| compound | space group | system | method | result | expt. |
|---|---|---|---|---|---|
| CeLaTa₂SeS | P4mm | 1 + 1 superlattice | DFT (PBE) | density 8.259 g/cm^3; mean nearest-neighbor separation 2.817 Å; length of lattice vector a 3.925 Å; unit-cell parameter c 9.813 Å; mean interatomic distance between sulfur and its 5 nearest neighbouring atoms 2.708 Å; mean interatomic distance between selenium and its 5 nearest neighbouring atoms 3.025 Å | - |
| HfSSe | - | 2D sheet, two layers, parallel, S over S | DFT-LDA | binding energy per unit area between the two layers 0.206 J/m2 | - |
| GaSe | - | sheet, two layers, turned 180°, Se over a hollow | r2SCAN+D3(BJ) | binding energy per unit area between the two layers 0.251 J/m2 | - |
| MnP | Pnma | - | DFT-LDA | electronic DOS in a window of about ±0.4 eV centered on the Fermi energy 0.796 states/eV per atom; spin polarization around the Fermi energy -10.06 %; maximum atom-resolved spin moment 1.175 μ_B | ordered moment = 1.29 μB (for Mn, roughly, in the ferromagnetic phase) |